Computed values

1. Zr4GaC2S (space group P-6m2, #187): SevenNet-0 (machine-learned potential) volume 17 Å³/atom
2. Cd2HgTe3 (space group P3m1, #156): r2SCAN meta-GGA calculated band gap 0.4 eV
3. Al5As4Sb (space group R3m, #160): GFN1-xTB (tight binding) lowest optical phonon at the zone centre (negative if imaginary) -25.92 cm⁻¹
4. CaCrMnP2 (space group I-4m2, #119), -1.5% (100) biaxial strain: vdW-DF2 calculated band gap 0.0 eV
5. Co3CuAl2 (space group P4mm): BEEF-vdW volume 12 Å³/atom
6. SrPtCuZn (space group R3m, #160), +0.8% [1-100] uniaxial strain: r2SCAN meta-GGA lattice constant a 4.363 Å, lattice constant c 15.75 Å, density 7.943 g/cm³, mean distance to the nearest neighbour 2.638 Å, shortest distance from Sr to its first shell of neighbours 2.953 Å, longest distance from Sr to its first shell of neighbours 3.727 Å
7. CaAuPdGe2 (space group I-4m2): PET-OMat-S (machine-learned potential) elastic constant C44 22.22 GPa, Poisson's ratio (Hill average) 0.368, longitudinal speed of sound in a polycrystal 3.647 km/s, transverse speed of sound in a polycrystal 1.667 km/s, elastic Debye temperature 205.5 K
8. Ti6Nb2VZn3 (space group Cmmm), +2.4% biaxial strain in the (001) plane, other dimensions held: r2SCAN meta-GGA lowest optical phonon at the zone centre (negative if imaginary) 37.29 cm⁻¹
9. LaY3 (space group P-6m2, #187): DFT-LDA calculated band gap 0.0 eV
10. CdCuZn2 (space group P4/mmm): HSE06 hybrid DFT density of states within about 0.2 eV of the Fermi level 0.154 states/eV per atom
11. Ni6Ge2Si (space group P-62m, #189): DFT (PBEsol) formation energy -0.5 eV/atom
12. PtSeSO8 (space group Cm, #8), +0.8% (010) biaxial strain: rVV10 energy relative to the unstrained cell 0.262 meV/atom, mean in-plane stress, positive in tension 0.376 GPa
13. ZrSn2S5Se (space group P3m1, #156), -0.8% (0001) biaxial strain: r²SCAN+D3(BJ) energy relative to the unstrained cell 1.525 meV/atom, mean in-plane stress, positive in tension -1.322 GPa
14. InGa4P5 (space group R3m), +1% uniaxial strain along [0001]: MACE-MPA-0 (machine-learned potential) energy relative to the unstrained cell 0.836 meV/atom, uniaxial stress, positive in tension 1.212 GPa
15. Ti4AlC2Se (space group P-6m2, #187): DFT (PBEsol) density of states within about 0.2 eV of the Fermi level 0.257 states/eV per atom, shear modulus (Hill average) 125.1 GPa, Young's modulus (Hill average) 296.1 GPa, elastic constant C11 324.7 GPa, elastic constant C12 70.33 GPa, elastic constant C13 79.87 GPa
16. BeZn3S4 (space group I-42m, #121): DFT (PBEsol) volume 18 Å³/atom
17. Al4PN2Sb (space group P-4m2, #115): MACE-MPA-0 (machine-learned potential) volume 16 Å³/atom
18. HfZr2GeC4 (space group P3m1, #156), with the lattice vectors of HfZr2SiC4: HLE17 calculated band gap 1.1 eV
19. LaTiGaGe2 (space group I-4m2, #119): SCAN (remark: doubtful: it includes the strain energy of another functional's geometry) formation energy -0.7 eV/atom
20. MgGa2 (space group P6/mmm, #191): r²SCAN-L calculated band gap 0.0 eV
21. Al3P2As (space group C222, #21): DFT (PBEsol) longitudinal speed of sound in a polycrystal 7.016 km/s, transverse speed of sound in a polycrystal 3.915 km/s, elastic Debye temperature 468.7 K
22. AsTe (space group I4/mmm, #139): r2SCAN meta-GGA volume 27 Å³/atom
23. Sr2BiNbO6 (space group R-3, #148): r2SCAN meta-GGA lowest optical phonon at the zone centre (negative if imaginary) -35.81 cm⁻¹, mean electronic relative permittivity 5.368, long-wavelength refractive index (mean over directions) 2.317, birefringence (extraordinary less ordinary index) -0.026
24. TlAlPAs (space group Cc, #9): r2SCAN meta-GGA formation energy -0.3 eV/atom
25. TiSiO4 (space group Pmc21, #26): DFT (PBEsol) formation energy -2.9 eV/atom
26. SnSi5C6 (space group P31m): G0W0+BSE refractive index at 589 nm with excitons 2.750
27. LuIn3GaN5 (space group R3m, #160): PET-OMat-S (machine-learned potential) formation energy -0.4 eV/atom
28. Sc6TaNbO2 (space group Fm-3m, #225): r²SCAN+rVV10 density of states within about 0.2 eV of the Fermi level 1.237 states/eV per atom
29. hexagonal GaTe (space group P63/mmc): HSE06+D3(BJ) (remark: without LO-TO splitting) highest zone-center phonon 297 cm-1 [experiment: GaTe (P63/mmc): highest zone-centre phonon = 287.3 cm⁻¹ (film, 9 nm, Raman)]
30. CdO (space group R3m), -2% uniaxial strain along [0001]: B3LYP+SOC calculated smallest direct gap 1.363 eV, energy relative to the unstrained cell 1.651 meV/atom, uniaxial stress, positive in tension -1.529 GPa [experiment: unstrained CdO (Fm-3m): smallest direct gap = 2.35 eV (295 K)]
31. LaNiBN (space group P4/nmm, #129): PET-OMAD-S (machine-learned potential) (remark: without LO-TO splitting) highest zone-center phonon 1084 cm-1
32. AuLi4 (space group I4/mmm, #139), with the lattice vectors of AuMg4: DFT (PBEsol) (remark: without LO-TO splitting) highest zone-center phonon 363 cm-1